| formula | symmetry | case | theory | remark | result | experiment |
|---|---|---|---|---|---|---|
| ordered Ge0.25Si0.75O2 | No. 12 | - | GW (G₀W₀@PBE) | - | calculated bandgap 6.16 eV | - |
| GeSi2O6 | C2 | +0.8% uniaxial strain along [001] | DFT (LDA) | - | strain energy 0.285 meV/atom; uniaxial stress (tension positive) 0.884 GPa | - |
| Ga2AlP2As | No. 156 | - | GW (G₀W₀@LDA) | - | calculated bandgap 2.03 eV | - |
| HfSSe | - | nanosheet, uniaxial strain of -1.6% parallel to the shortest primitive vector | DFT (LDA) | - | ionization potential (IP) 5.73 eV | - |
| AuInSn | Cm | +3% biaxial strain in the (001) plane | DFT (LDA) | - | mean atomic volume 23.8 A^3/atom | - |
| LaW2MnO8 | P-1 | - | PBE+U | - | largest local magnetic moment (spin contribution) 4.570 μB | - |
| Ru2Co3Ni3 | No. 99 | - | SevenNet-0 (machine-learned potential) | - | elastic stiffness coefficient c44 85.14 GPa; Poisson's ratio from the Hill-averaged bulk and shear moduli 0.375; longitudinal wave speed c_L in a polycrystal 5.574 km s⁻¹; shear sound speed (polycrystalline) 2.492 km s⁻¹; Debye temperature from elastic constants 370.4 K | - |
| Gd2Pd2Pb | No. 127 | - | PBE+U | - | E_form -0.79 eV/atom | - |
| ordered Ge0.9375Si0.0625 | No. 6 | under uniaxial strain of -4.5% in the [010] direction | DFT-PBEsol | - | calculated bandgap 0.00 eV | - |
| LaIrSi3 | No. 107 | (110) biaxial strain, ε = -2.25% | DFT-r2SCAN | - | length of lattice vector a 4.282 Å; unit-cell parameter c 9.646 Å; density ρ 7.807 g/cm^3; average nearest-neighbour interatomic distance 2.514 Å; minimum first-shell distance around Si 2.357 Å; distance from Si to its farthest first-shell neighbor 2.570 Å | unstrained LaIrSi3 (I4mm): a = 4.278, c = 9.83 Å (diffraction) |
| AlB3As4 | No. 215 | - | DFT-PBEsol | without LO-TO splitting | highest Γ-point phonon frequency 633 cm^-1 | - |
| In2GaAsSb2 | No. 156 | P = 6 GPa | r²SCAN+rVV10 | doubtful: so small a gap may close between the k-points | calculated bandgap 0.07 eV | - |
| ordered Hf0.5Ti0.5O2 | No. 113 | - | DFT-HSE06 | - | calculated lowest direct bandgap 4.089 eV | - |
| In2Ga3AsN4 | No. 1 | - | DFT-r2SCAN | - | calculated lowest direct bandgap 0.603 eV | - |
| Cs2AuCuO2 | No. 12 | - | MACE-MPA-0 (machine-learned potential) | - | lowest ω_opt(Γ) (< 0 if imaginary) 37.38 cm^-1 | - |
| TiMoC | No. 156 | (10-10) biaxial strain, ε = +1.2% | PET-OMat-S (machine-learned potential) | doubtful: the cells may differ in a second way, such as a distortion that only some of them made, so their differences needn't come from the stated change | mean atomic volume 12.9 A^3/atom | - |
| Cd2ZnS2Se | P3m1 | +2.25% biaxial strain in the (0001) plane, other dimensions held | GLLB-SC | - | electron effective mass 0.15 mₑ | - |
| In7P5As2 | No. 5 | ordered C2 structure with 43% unlike-atom pairs | GFN1-xTB (tight binding) | - | total energy with respect to the C2 configuration with 48% unlike-atom pairs 1.625 meV/atom | - |
| ordered Ta0.25Nb0.75P | No. 25 | - | MACE-MPA-0 (machine-learned potential) | - | modulus of rigidity (Hill average) 115.6 GPa; isotropic Young's modulus in the Voigt–Reuss–Hill (VRH) scheme 292.1 GPa; Poisson's ratio from the Hill-averaged bulk and shear moduli 0.263; longitudinal wave speed c_L in a polycrystal 6.790 km s⁻¹; shear sound speed (polycrystalline) 3.848 km s⁻¹; Debye temperature from elastic constants 510.8 K | - |
| Ti2TaVSi4 | No. 25 | - | SevenNet-0 (machine-learned potential) | doubtful: it relaxed to a cell whose proportions differ from the given one's by over 8% | E_form -0.47 eV/atom | - |
| B3As2Sb | No. 156 | under uniaxial strain of -2.4% in the [0001] direction | DFT-PBEsol | - | strain energy 8.283 meV/atom; uniaxial stress (tension positive) -7.351 GPa | - |
| ordered Sn0.5625Si0.4375 | No. 35 | (001) biaxial strain, ε = -0.8% | DFT-PBEsol | - | distance from Sn to its farthest first-shell neighbor 2.769 Å; ε_⊥ (normal to the (001) plane) 0.736 % | - |
| Ge2ZnO3 | No. 12 | - | SevenNet-l3i5 (machine-learned potential) | doubtful: it relaxed to a cell whose proportions differ from the given one's by over 8%; without LO-TO splitting | highest Γ-point phonon frequency 536 cm^-1 | - |
| Zr2GaBiTe2 | P-4m2 | - | DFT-PBEsol | doubtful | density of states N(E) averaged over approximately E_F ± 0.2 eV 0.217 states/eV per atom | - |